DFT results

Crystal; Symmetry; System; Functional; Remark; Result; experimental value
AlGa2InSbP3; Pm, #6; -; TASK; -; hole effective mass (harmonic mean over directions) 0.234 m₀; -
WNiB; Cmcm; -; optB88-vdW; -; mean density of states in a window of roughly ±0.2 eV centred on EF 0.512 states/eV per atom; -
MnGa; P213; at 5 GPa; r2SCAN; -; "lattice parameter a 4.800 angstrom; density 7.487 g/cm3; mean nearest-neighbour (NN) spacing 2.545 angstrom; smallest first-neighbour distance of manganese 2.545 angstrom; longest Mn bond length in the first coordination shell 2.959 angstrom; relative change in volume ΔV/V0 -4.582 %"; -
palladium silicide; Fm-3m, #225; -; r2SCAN+rVV10; -; volume 15.2 Å^3/atom; Pd2Si (P-62m): volume = 13.94 Å³/atom (diffraction)
AgPtMg2; Fm-3m, #225; -; PET-OMAD-S (machine-learned potential); without LO-TO splitting; highest optical phonon frequency at Γ 282 1/cm; -
ordered Ga0.8Al0.2As; R3m, #160; -; optB88-vdW; -; effective mass of electrons 0.03 m₀; -
CdBe4S2Se3; Imm2; -3% uniaxial strain along [010]; PBEsol; -; "strain energy Es 6.208 meV/atom; stress along the uniaxial loading direction (positive for tension) -3.851 GPa"; -
Zn2CdMg2O5; R3m, #160; -; HSE06; -; "calculated minimum direct energy gap 2.184 eV; hole effective mass (harmonic mean over directions) 0.973 m₀"; -
L12 PdNi3; -; -; LAK; -; net magnetization 0.74 μB per atom; Ni0.75Pd0.25 (alloy, Fm-3m): saturation moment per atom = 0.59 μB
SrSnS2; Pmc21; -; rVV10; -; "hole effective mass (harmonic mean over directions) 0.105 m₀; Hill shear modulus 22.56 GPa; Hill-averaged Young's modulus 57.60 GPa; ω_max(Γ) of the simulation cell 242.9 1/cm; Hill-averaged Poisson ratio 0.277; polycrystalline P-wave velocity 4.198 km/s"; -
NiAs-type scandium monotelluride; -; +2% equibiaxial strain in (11-20); MACE-MPA-0 (machine-learned potential); -; "strain energy Es 6.705 meV/atom; half-trace of the in-plane stress tensor (compression negative) 2.018 GPa"; -
GaInAlAsP2; C2221, #20; -; HSE06; -; "ω_max(Γ) of the simulation cell 428.1 1/cm; energy of mixing ΔE_mix (reference states: In2GaAsP2 and Al2GaAsP2, both in space group I-4m2) 0.112 meV/atom"; -
Al2VZr; P4/mmm, #123; -; PBEsol; doubtful; mean Fermi speed 3.577 10⁵ m/s; -
Bi2Ca4BaO2; Pmm2, #25; -; PBEsol; -; "Hill shear modulus 20.96 GPa; Hill-averaged Young's modulus 55.11 GPa; ω_max(Γ) of the simulation cell 422.2 1/cm; Hill-averaged Poisson ratio 0.315; polycrystalline P-wave velocity 3.799 km/s; transverse acoustic velocity vT in polycrystalline form 1.975 km/s"; -
SrNa6F8; R-3; on the lattice of SrAg6F8; PBEsol; "doubtful: it relaxed to a cell whose proportions differ from the given one's by over 8%; without LO-TO splitting"; highest optical phonon frequency at Γ 351 1/cm; -
Al4Co3Sc; Im-3m, #229; -; PBEsol+DMFT; -; "maximum long-time d-shell magnetic moment in the paramagnetic phase 0.310 μ_B; maximum instantaneous local moment of a d shell 1.420 μ_B; mass enhancement m*/m 1.421"; -
Al2Ti6C; Fm-3m, #225; -; r2SCAN+D3(BJ); -; "mean density of states in a window of roughly ±0.2 eV centred on EF 1.009 states/eV per atom; spin polarization P close to the Fermi level -53.94 %; highest spin moment of any atom 0.218 μ_B"; -
Zn5Mg2S7; R3m, #160; -; PBEsol; -; effective mass of electrons 0.18 m₀; -
calcite calcium carbonate; R-3c, #167; 4 GPa; HSE06; -; relative change in volume ΔV/V0 -4.633 %; -
potassium lanthanum sulfide; R-3m, #166; -; MACE-MPA-0 (machine-learned potential); -; ω_max(Γ) of the simulation cell 236.5 1/cm; -
In5AlSb5As; P3m1; -; vdW-DF; doubtful: it includes the strain energy of another functional's geometry; E_f -0.14 eV/atom; -
AlGaHfTi; Pmmm, #47; -; MACE-MPA-0 (machine-learned potential); -; E_f -0.41 eV/atom; -
VRuGa; I4mm; -; r2SCAN; -; "in-plane ρ0 × λ (⊥ c) 15.56 10⁻¹⁶ Ω m²; c-axis resistivity scaling figure of merit (ρ0λ) 21.05 10⁻¹⁶ Ω m²"; -
NbRh3Cd2; P4/mmm; -; PBEsol; -; calculated energy gap 0.00 eV; -
LaSr2SbO6; C2/m, #12; -; evGW0@r2SCAN; -; calculated energy gap 5.92 eV; -
CuNiCoTa; Pmmm, #47; fixed TaRuNiCu cell; PBEsol; without LO-TO splitting; highest optical phonon frequency at Γ 207 1/cm; -
Ir2TaV5; P-4m2, #115; -; PBEsol; -; bulk modulus B 257 GPa; -
bismuth tantalate; C2, #5; -; HSE06+BSE; -; "reflectance at 589 nm 17.64 %; refractive index at 589 nm 2.448"; -
CuNi2PdSc4; R-3m, #166; +0.5% equibiaxial strain in (10-10); MACE-MPA-0 (machine-learned potential); -; lowest zone-center optical phonon frequency (negative if imaginary) 71.10 1/cm; -
Ba2BiNbO6; C2/m; -; r2SCAN; -; "lattice parameter a 10.46 angstrom; length of lattice vector b 6.044 angstrom; lattice constant c 6.111 angstrom; density 7.082 g/cm3; mean nearest-neighbour (NN) spacing 2.173 angstrom; angle between the a and c axes of the conventional cell 125.3 deg"; -
AlLaBr6; Fm-3m, #225; -; EV93; doubtful; hole effective mass (harmonic mean over directions) 1.525 m₀; -
AgBSe2; Cc, #9; -; r2SCAN+D3(BJ); doubtful: it includes the strain energy of another functional's geometry; E_f -0.07 eV/atom; -